First-principles data

DFT (PBEsol) predicts that a neutral Na-site vacancy (V_Na) (9-fold site) in hexagonal sodium phosphide (24 atoms per supercell) (remark: doubtful: the moment doesn't fit the electron count, so bands are partly filled on this k-mesh) has a total spin magnetic moment of the cell of 0.900 Bohr magnetons and a maximum atom-resolved spin moment of 0.114 Bohr magnetons. r2SCAN+D3(BJ) predicts that a rhombohedral Cd4ZnSSe4(11-20) slab (R3m) (8.4 Å slab) has an E_vac − E_VBM of 6.0 eV. DFT (PBEsol) predicts that monoclinic Cu12Al3Ag (C2/m) (remark: doubtful: it relaxed to a cell whose proportions differ from the given one's by over 8%) has a mean atomic volume of 12 Å^3/atom. HSE06 hybrid DFT predicts that the (010) surface of Bi3AsSe2 (C2/c) (20.7 Å film) has a density of states N(E) averaged over approximately E_F ± 0.2 eV of 0.430 states/eV per atom. r2SCAN+SOC gives ZrTa2Ir2Ga2 (R-3m) (remark: doubtful: it includes the strain energy of another functional's geometry) a formation enthalpy of -0.6 eV per atom. HSE06 hybrid DFT predicts that an orthorhombic ordered Mg0.5Zn0.5Se(010) slab (Pmc21) (14.2 Å slab) has a theoretical direct gap E_g,dir of 3.066 eV. r2SCAN meta-GGA predicts that a neutral Al-site vacancy (V_Al) (8-fold site) in tetragonal Rh2NiAl3 (P4/mmm) (24 atoms per supercell) has an average displacement of first-nearest-neighbor atoms away from the defect site of -0.011 Å and a largest host-atom relaxation distance of 0.084 Å. DFT (PBEsol) predicts that a neutral Nb-site vacancy (V_Nb) in trigonal K3Nb2BiO9 (P-3m1) (30 atoms per supercell) (remark: doubtful: two programs disagree under PBEsol) has a maximum atom-resolved spin moment of 0.845 Bohr magnetons. HSE06 hybrid DFT gives an orthorhombic SrCuZn3(100) slab (Cmcm) (9.0 Å slab) a theoretical E_g of 0.0 eV. r2SCAN meta-GGA gives a clinopyroxene CaFeGe2O6(001) slab (10.4 Å slab) an average nearest-neighbor distance of 1.824 Å, a film thickness measured between the outermost atomic centers of 9.327 Å and a separation of the closest pair of atoms of 1.717 Å. r2SCAN meta-GGA gives a P atom occupying an O lattice site (P_O) (4-fold site) in post-perovskite magnesium metagermanate (substituted fraction x = 1/18) a theoretical maximum gap around the Fermi energy of 1.228 eV and a theoretical highest occupied to lowest unoccupied eigenvalue gap of 1.228 eV. Experimentally, undoped MgGeO3 (Pbca) has an optical gap of 5.68 eV (polycrystal, 295 K, diffuse reflectance). r2SCAN meta-GGA gives an orthorhombic HgGeSe(110) slab (Pmn21) (16.6 Å slab) (remark: doubtful: it includes the strain energy of another functional's geometry) a γ_surf of 0.2 J/m². DFT (PBEsol) gives a tetragonal PuPt2Si2(100) slab (P4/nmm) (8.4 Å slab) (remark: not the ground state) a net magnetization of 1.1 μ_B/atom. MACE-MPA-0 (machine-learned potential) gives Mg4Au3Cu (R-3m) (remark: without LO-TO splitting) a highest Γ-point phonon frequency of 254 1/cm. HSE06 hybrid DFT gives a Ru atom occupying a Fe lattice site (Ru_Fe) in tetragonal Fe2B (diiron boride) (I4/mcm) (substituted fraction x = 1/16) (remark: doubtful) an energy of substitution of -0.4 eV. r2SCAN meta-GGA gives neutral H at an interstitial site (H_i) in triclinic Ga3AlAs2Sb2 (P1) (32 atoms per supercell) (remark: doubtful: the moment doesn't fit the electron count, so bands are partly filled on this k-mesh) a total spin magnetic moment of the cell of 0.667 Bohr magnetons and a maximum atom-resolved spin moment of 0.049 Bohr magnetons. r2SCAN meta-GGA predicts that a Zn atom occupying an Al lattice site (Zn_Al) in orthorhombic Mn4AlGe (Pmc21) (substituted fraction x = 1/4) (remark: doubtful: the cells may differ in a second way, such as a distortion that only some of them made, so their differences needn't come from the stated change) has a lattice constant a of 4.203 Å, a lattice parameter b of 8.001 Å, a cell parameter along the c axis of 5.080 Å and a volume change per atom of 2.191 %. r2SCAN meta-GGA predicts that a (110) slab of HfO2 (hafnia) (approximately 11 Å thick, with Se on the outermost O sites) (remark: doubtful) has a density of states N(E) averaged over approximately E_F ± 0.2 eV of 0.263 states/eV per atom. DFT (PBEsol) predicts that a Cr atom occupying an Al lattice site (Cr_Al) (next to 3 C) in rhombohedral Al6C3N2 (R-3m) (substituted fraction x = 1/18) (remark: doubtful) has an energy of substitution of 1.4 eV. HSE06 hybrid DFT predicts that the (11-20) surface of Rh2Co3Ni (P3m1) (6.4 Å film) (remark: doubtful) has a work function φ of 4.4 eV. r2SCAN meta-GGA predicts that Ba substituting for Cs in CsAgCl3 (I4/mmm) (1 in 6) has an energy of substitution of -3.3 eV. DFT-LDA predicts that a cubic SnF3(001) slab (Fm-3m) (13.0 Å slab) has an E_vac − E_VBM of 8.1 eV. r2SCAN+rVV10 predicts that a P atom occupying a N lattice site (P_N) (site 1 of 6) in trigonal Hf3Zr2TaN6 (P3m1) (16.7% P doping) has a density of states N(E) averaged over approximately E_F ± 0.4 eV of 0.300 states/eV per atom. rev-vdW-DF2 predicts that the (010) surface of Rh2AgZn3 (Cmmm) (6.3 Å film) has a density of states N(E) averaged over approximately E_F ± 0.2 eV of 0.351 states/eV per atom. DFT-LDA predicts that the (101) surface of Li6S2Se (I4/mmm) (7.9 Å film) has a theoretical direct gap E_g,dir of 3.272 eV. PET-OMat-S (machine-learned potential) predicts that monoclinic La2NiAu2 (C2/m) has a bulk modulus B of 67 GPa. optB88-vdW gives a hexagonal PdCu2Sn2(11-20) slab (P-6m2) (4.4 Å slab) a density of states N(E) averaged over approximately E_F ± 0.2 eV of 0.411 states/eV per atom. r2SCAN+rVV10 gives Fe2Si3Ge5As3P5 (P1) (remark: doubtful: it includes the strain energy of another functional's geometry) an energy relative to the composition-weighted average of Fe2Si8As3P5 and Fe2Ge8As3P5 in their P1 forms of 13.45 meV/atom. r2SCAN0 gives orthorhombic ScAuO3 (Cmmm) a theoretical maximum gap around the Fermi energy of 3.145 eV and a theoretical highest occupied to lowest unoccupied eigenvalue gap of 3.145 eV. r2SCAN+D3(BJ)-ATM predicts that Cs substituting for Ba in BaC2 (C2/c) (25% Cs) has a total spin magnetic moment of the cell of 1 Bohr magnetons and a maximum atom-resolved spin moment of 0.078 Bohr magnetons. optB88-vdW gives a neutral Po-site vacancy (V_Po) in hexagonal HfPo (P63/mmc) (36-site supercell, μ_Hf at the Hf-rich limit) (remark: doubtful: it includes the strain energy of another functional's geometry) a formation energy of -1.2 eV. r2SCAN meta-GGA predicts that a neutral In-site vacancy (V_In) (site 3 of 4) in monoclinic ScIn4GaN6 (Cm) (36 atoms per supercell) has a total spin magnetic moment of the cell of 3 Bohr magnetons and a maximum atom-resolved spin moment of 0.704 Bohr magnetons.